Calculated properties

Th2N2Se (P-3m1, #164), under uniaxial strain of +1% in the [1-100] direction | PBEsol+SOC | calculated E_gap: 1.16 eV
2H-GaP, (10-10) biaxial strain, ε = +3.6% | GLLB-SC | calculated E_gap: 1.74 eV [observed: GaP (P63mc): band gap = 2.19 eV (nanostructure, film, 10 K, photoluminescence excitation)]
LaTeSe2O (P4/nmm) | DFT (r2SCAN) | calculated E_gap: 0.00 eV
rock salt RbH (Fm-3m, #225) | GW (G0W0 from r2SCAN) | calculated E_gap: 5.37 eV [observed: optical gap = 4.91 eV (at an unstated temperature, by optical transmission)]
rocksaline MgMoN2, (0001) biaxial strain, ε = +3% | DFT (r2SCAN) | calculated E_gap: 0.35 eV
La3CAs (Pm-3m, #221) | HISS+SOC | calculated E_gap: 0.00 eV
Na2SrSe2 (P-3m1) | AM05 | calculated E_gap: 2.39 eV
MgZnSe2 (P3m1, #156), at 3 GPa | hybrid DFT (HSE06) | calculated E_gap: 2.95 eV
NbSb2 (Immm) | hybrid DFT (HSE06) | calculated E_gap: 0.00 eV
YNi2B2 (C2/c, #15) | r2SCAN+rVV10 | calculated E_gap: 0.00 eV
In3BSbAs3 (Amm2) | hybrid DFT (HSE06) | calculated E_gap: 0.36 eV
BaSrAg2S2Se (Cm, #8) | HSE12 | calculated E_gap: 2.20 eV